Calculated properties

crystal & space group & system & functional & remark & result & experimental value \\
\hline
zinc blende Si0.5Ge0.5 & - & (110) face, H-terminated 7.9 Å slab & vdW-DF-cx & - & calculated band gap 1.33 eV & Si0.5Ge0.5 (alloy, amorphous): optical gap 1.45 eV (film, hydrogenated a-Si,Ge:H, about 50 at.% Ge, glow discharge, Tauc plot) \\
TaWS4 & P-3m1 & Br substituting for S (site 4 of 4), 1 in 24 & r2SCAN+D3(BJ) & - & lattice constant a 3.248 Å; lattice constant c 24.75 Å; mean distance from the doped site to its 3 nearest neighbours 2.652 Å; change in volume per atom 0.693 % & - \\
wurtzite boron monophosphide & P6_3mc, no. 186 & (10-10) face, 8.3 Å thick film & HSE & - & calculated band gap 1.44 eV & bulk BP (zinc blende, F-43m): band gap 2.0 eV \\
MoV2O8 & - & point defect Hf_V (site 2 of 2) in a sheet, 1 of 6 replaced & GGA-PBE & doubtful & ionization energy 8.45 eV & - \\
NiCoHfSi2 & C2/m, no. 12 & point defect Al_Co, 1 of 6 replaced & r²SCAN & doubtful: a missing or small moment may come from starting with too little spin, or none & density of states within about 0.4 eV of the Fermi level 0.511 states/eV per atom & - \\
Mg2Mn3O8 & C2/m & - & revPBE & - & largest spin moment on one atom 2.433 μB & - \\
ordered Hf0.5Ti0.5O2 & P2_1, no. 4 & - & HSE & - & calculated widest gap near the Fermi level 4.371 eV; calculated gap between filled and empty levels 4.371 eV & Hf0.5Ti0.5O2 (orthorhombic, Pbcn): optical gap 3.42 eV (film, as deposited, indirect allowed transition, XPS Hf:Ti 0.48:0.52, optical absorption) \\
ordered Ga1.5Al0.5O3 & R3, no. 146 & - & GGA-PBEsol & - & volume 9.4 Å³/atom & - \\
GaIn2Sc3N6 & R3, no. 146 & - & r2SCAN+D3(BJ) & - & mean electronic relative permittivity 6.258; long-wavelength refractive index (mean over directions) 2.502 & - \\
NiCoSi & Pnma, no. 62 & - & GGA-PBEsol & - & lattice constant a 4.916 Å; lattice constant b 3.650 Å; lattice constant c 6.984 Å; density 7.723 g/cm³; mean distance to the nearest neighbour 2.284 Å; shortest distance between two atoms 2.278 Å & a = 4.964 Å (powder, Guinier X-ray diffraction, on the paper's own axes) \\
ordered Hf0.5Ti0.5Si2 & Amm2, no. 38 & (010) face, 5.4 Å thick film & vdW-DF-C09 & - & work function 4.35 eV & - \\
LiGeSi & R3m, no. 160 & (11-20) face, 11.6 Å thick film & PET-MAD-S 1.6 (machine-learned potential) & - & surface energy 1.07 J/m2 & - \\
CoNiGeSi & P21 & (100) surface, 13.7 Å film & GGA-PBE & - & density of states within about 0.2 eV of the Fermi level 0.464 states/eV per atom & - \\
Sn2Si4CGe5 & P1, no. 1 & point defect In_Sn (site 1 of 2), 1 of 4 replaced & GGA-PBEsol & - & density of states within about 0.4 eV of the Fermi level 0.157 states/eV per atom & - \\
SnSi2C3 & Imm2 & N substituting for C (4-fold site), 1 in 15 & GGA-PBE & - & lattice constant a 3.217 Å; lattice constant b 9.732 Å; lattice constant c 4.642 Å; mean distance from the doped site to its 2 nearest neighbours 1.842 Å; change in volume per atom -0.630 % & - \\
cadmium(II) telluride (CdTe) & - & - & GGA-PBE & - & longitudinal speed of sound in a polycrystal 3.109 km/s; transverse speed of sound in a polycrystal 1.557 km/s; elastic Debye temperature 157.1 K & longitudinal speed of sound 3.08 km/s, transverse speed of sound 1.7 km/s (zincblende, 300 K), Debye temperature 162.7 K (single crystal, from elastic constants) \\